DFT results

tantalum tungsten nitride (TaW₂N₃) [P31c], neutral Ta vacancy defect (Vac(Ta)), 36-atom cell | DFT-PBE | electronic density of states near the Fermi level (within about 0.4 eV) 0.365 states/eV per atom
ZrO2 [P42/nmc], (100) surface, 5.4 Å film | DFT (LDA) (remark: doubtful: it includes the strain energy of another functional's geometry) | E_surf 2.03 J m-2; vs measured: ZrO2 (tetragonal, P42/nmc): mean surface energy = 0.9 J/m² (powder, nanostructure, surface enthalpy, nanocrystalline, area from XRD crystallite size, oxide melt solution calorimetry)
GaAl₄PSb₄(112̄0) slab [R3m], 4.3 Å film | DFT-PBEsol | E_surf 0.51 J m-2
Cd₃HgSTe₂Se [Cm] | DFT-PBEsol | ΔEf -0.39 eV per atom
rock-salt indium nitride(001) slab [Fm3̄m], 4.6 Å film | PET-MAD-S 1.6 (machine-learned potential) | E_surf 0.95 J m-2
cobalt nickel silicide (Co₂NiSi₆) [I4/mmm], (100) surface plane, 3.8 Å film | r²SCAN+rVV10 (remark: doubtful: the cell's symmetry or starting geometry may have kept it from a lower structure) | electronic density of states near the Fermi level (within about 0.2 eV) 0.429 states/eV per atom
CrNbSe4 [Pmn21] | DFT-PBE | electronic density of states near the Fermi level (within about 0.4 eV) 0.390 states/eV per atom | DOS spin polarization near EF 7.67 % | largest atomic spin magnetic moment 2.933 μB
zinc oxide(101̄0) slab, 11.2 Å film | PBE+D4 | ionisation energy 5.84 eV; vs measured: ionisation energy = 7.82 eV ((10-10) face)